First-principles data

| formula | symmetry | system | theory | remark | result | lab value |
|---|---|---|---|---|---|---|
| InAlAsSb | P3m1, No. 156 | neutral Al-on-As antisite defect (AlAs), 36-atom cell | HSE06 | doubtful: the moment doesn't fit the electron count, so bands are partly filled on this k-mesh | calculated largest gap near E<sub>F</sub> 0.225 eV; calculated ε(lowest unoccupied) − ε(highest occupied) 0.000 eV; total magnetization of the cell 1.5 Bohr magnetons; largest local spin magnetic moment μ<sub>spin</sub> 0.214 Bohr magnetons | - |
| PbHfO3 | R-3 | (11-20) surface, 8.5 Å film | HSE06 | - | calculated direct band gap 4.447 eV | bulk PbHfO3 (perovskite, Pbam): band gap = 3.4 eV (optical measurement) |
| YFe<sub>2</sub>BSi | I4mm, No. 107 | neutral Fe monovacancy (VFe), 25-atom cell, from the pure elements | MACE-MPA-0 (machine-learned potential) | - | E<sub>form</sub> 1.7 eV | - |
| TaSe<sub>3</sub> (tantalum triselenide) | P2<sub>1</sub>/m, No. 11 | two-dimensional (2D) nanosheet, 2 layers | r2SCAN+D3(BJ) | - | D(E) averaged from about 0.2 eV below to about 0.2 eV above E<sub>F</sub> 0.131 states/eV per atom | - |